{"formula": "Cs2H6TeO6Cl2", "sg": "P21/c, No. 14", "xc": "r2SCAN", "volume [Å³ per atom]": 15.6}
{"formula": "CuSc3SiS7", "sg": "P63, No. 173", "xc": "r2SCAN", "volume [Å³ per atom]": 18.3}
{"formula": "NiZr2N2", "sg": "I4/mmm, No. 139", "xc": "r2SCAN", "volume [Å³ per atom]": 12.1}
{"formula": "Mg3Hg", "sg": "I4/mmm, No. 139", "xc": "r2SCAN", "volume [Å³ per atom]": 21.0, "expt.": "Mg3Hg (R32): volume = 21.68 Å³/atom (diffraction)"}
{"formula": "AgNbS2", "sg": "P63/mmc, No. 194", "xc": "r2SCAN", "volume [Å³ per atom]": 19.1}
{"formula": "Pd6CdPb", "sg": "Fm-3m, No. 225", "xc": "PBEsol", "volume [Å³ per atom]": 16.0}
{"formula": "BaAlSi", "sg": "P-6m2, No. 187", "xc": "rev-vdW-DF2", "volume [Å³ per atom]": 27.3}
{"formula": "Hf3HF11", "sg": "Ibam, No. 72", "xc": "r2SCAN", "volume [Å³ per atom]": 12.2}
{"formula": "Th2O2NCl", "sg": "Pmmn, No. 59", "xc": "r2SCAN+rVV10", "volume [Å³ per atom]": 16.9}
{"formula": "Li4CdP2", "sg": "R3m", "xc": "r2SCAN+rVV10", "volume [Å³ per atom]": 15.3}
{"formula": "BaMgGa", "sg": "Pnma, No. 62", "xc": "r2SCAN", "volume [Å³ per atom]": 29.8}
{"formula": "TiB2O5", "sg": "Amm2, No. 38", "xc": "r2SCAN+rVV10", "volume [Å³ per atom]": 10.4}
{"formula": "Cu3Te2", "sg": "P-421m, No. 113", "xc": "r2SCAN", "volume [Å³ per atom]": 20.4}
{"formula": "HgBr2Cl4", "sg": "P2/m, No. 10", "xc": "PBE", "volume [Å³ per atom]": 35.0}
{"formula": "rock-salt CoO", "sg": "Fm-3m", "xc": "r2SCAN", "volume [Å³ per atom]": 9.5, "expt.": "volume = 9.68 Å³/atom (diffraction)"}
{"formula": "indium(II) selenide", "sg": "R-3m, No. 166", "xc": "r2SCAN+rVV10", "volume [Å³ per atom]": 29.6}